{"formula": "Li4AgCl5", "sg": "I4/mmm", "xc": "PET-MAD-S 1.6 (machine-learned potential)", "volume per atom [Å³/atom]": 18.3}
{"formula": "Be3ZnSTeSe2", "sg": "Cm, #8", "case": "(010) surface plane, t_film = 3.8 Å", "xc": "DFT (PBE)", "conduction band minimum below the vacuum level [eV]": 3.75}
{"formula": "chalcopyrite AgGaSe2", "xc": "DFT (PBEsol)", "calculated bandgap energy [eV]": 0.31, "experimental value": "band gap = 1.85 eV (chalcopyrite)"}
{"formula": "ordered Ga0.5Al0.5As", "sg": "Pmn21, #31", "case": "(110) surface plane, t_film = 3.6 Å", "xc": "HSE06@PBE", "conduction band minimum below the vacuum level [eV]": 4.65}
{"formula": "B19 MoIr", "xc": "DFT (PBE)", "unit cell dimension a [Å]": 4.455, "unit-cell edge length b [Å]": 2.774, "length of lattice vector c [Å]": 4.847, "volumetric mass density [g cm⁻³]": 15.98, "⟨dNN⟩ [Å]": 2.728, "smallest interatomic separation [Å]": 2.728, "experimental value": "a = 4.429, b = 2.752, c = 4.804 Å (polycrystal, X-ray powder diffraction, on the paper's own axes)"}
{"formula": "W3Ta2MoB2P2", "sg": "Pm", "xc": "DFT (PBE)", "enthalpy of formation [eV per atom]": -0.35}
{"formula": "zinc-blende CdTe", "sg": "F-43m", "xc": "r2SCAN meta-GGA", "volume per atom [Å³/atom]": 35.3, "experimental value": "volume = 34.01 Å³/atom (diffraction)"}
{"formula": "GaAl5N6", "sg": "Cm", "case": "neutral Al vacancy (site 4 of 5), 36-atom cell, from the pure elements", "xc": "DFT (PBE)", "ΔEf [eV]": 9.01}
{"formula": "A-type La2O3", "case": "neutral La vacancy, (0001)-oriented, in-plane biaxial strain of +1.5%, supercell size 30 atoms", "xc": "DFT (PBE)", "total spin moment ms of the cell [Bohr magnetons]": 2.996, "highest spin magnetic moment among all atomic sites [Bohr magnetons]": 0.263}
{"formula": "CdHg5Te6", "sg": "P1, #1", "xc": "DFT (PBEsol)", "calculated largest Eg near the Fermi energy [eV]": 0.324, "calculated energy of the lowest unoccupied state relative to the highest occupied state [eV]": 0.324}
{"formula": "ordered WSe1.5Te0.5", "sg": "P-3m1, #164", "case": "neutral Te self-interstitial, supercell size: 36 atoms, reference: pure elements", "xc": "PBE+rVV10L", "remark": "doubtful: it includes the strain energy of another functional's geometry", "ΔEf [eV]": 1.83}
{"formula": "SnBiSbTe4", "sg": "R3m", "case": "sheet, 2 layers", "xc": "DFT-LDA", "cleavage energy Ecl [J/m2]": 0.30}
{"formula": "ordered Ga0.5Al0.5Sb", "sg": "Cm, #8", "case": "(010) surface plane, t_film = 8.3 Å", "xc": "DFT (PBEsol)", "⟨dNN⟩ [Å]": 2.714, "geometric slab thickness excluding atomic radii [Å]": 6.406, "smallest interatomic separation [Å]": 2.601}
{"formula": "ordered In0.5Ga0.5S0.5Se0.5", "sg": "R3m, #160", "case": "I-on-Se substitution, 1 in every 7 substituted", "xc": "PBE+D3(BJ)", "substitution energy E_sub [eV]": 1.28}
{"formula": "NbBiCl", "sg": "P3m1, #156", "case": "freestanding sheet, 1-layer slab", "xc": "PBE+D3(BJ)", "electronic density of states near the Fermi level (within about 0.2 eV) [states/eV per atom]": 0.545}
{"formula": "ordered VMo4Ge1.5Si1.5", "sg": "C2, #5", "case": "neutral Mo vacancy (13-fold site), 32-atom supercell", "xc": "r2SCAN meta-GGA", "mean outward displacement of first-shell atoms from the defect site [Å]": -0.029, "largest displacement magnitude among host-lattice atoms [Å]": 0.245}